First-principles data

Formula  Space group  System  Method  Remark  me* [m_e]  experimental value
TeAsI  P2_1/m  -  GLLB-SC  -  0.27  -
CdBe4Te5  I-4m2  -  MGGAC  doubtful  0.40  -
C2H2N2O  Pnma  -  LDA  doubtful  4.22  -
Hf2Al2BaO8  P-3  -  LDA+U  -  0.50  -
Kr  P6_3/mmc  pressurized to 2 GPa  MS-B86bl  -  0.44  Kr (solid, Fm-3m) at ambient pressure: electron mass = 0.5 m_e (from Wannier series of methyl iodide impurity, impurity absorption spectra)
fcc Ar  -  pressurized to 4 GPa  HSE06+D3  -  0.48  Ar (solid, Fm-3m) at ambient pressure: electron mass = 0.5 m_e (from Wannier series of Xe impurity, impurity exciton spectra)
HfZnCuLiS4  P222  under uniaxial strain of +2% in the [010] direction, other dimensions fixed  HSE06  -  0.50  -
B3 BeTe  -  -1.2% uniaxial deformation along [110]  GAM  doubtful  0.41  -
ZrHfMg2N4  P2/m  +1% (001) biaxial strain  rev-vdW-DF2  doubtful  0.38  -
Ga2BPAs2  Imm2  +3% (001) biaxial strain  r2SCAN+D3(BJ)  -  0.30  -
LuYSi2O7  C2  with the lattice vectors of YLuGe2O7  PBEsol  -  0.45  -
Zn5CdS6  R3  +1.5% uniaxial deformation along [11-20]  PBEsol  -  0.16  -
Bi2O2Se  I4/mmm  -2.4% uniaxial deformation along [100]  r2SCAN  -  0.19  unstrained Bi2O2Se (I4/mmm): electron mass = 0.13 m_e (in the basal plane, Shubnikov-de Haas oscillations)
cotunnite HfO2  -  +1.5% (001) biaxial strain  PBEsol  -  0.82  -
chalcopyrite GaAgS2  -  -  mBEEF  -  0.20  -
TaBiO4  P2/c  with the lattice vectors of InTaO4  HSEsol  -  0.84  -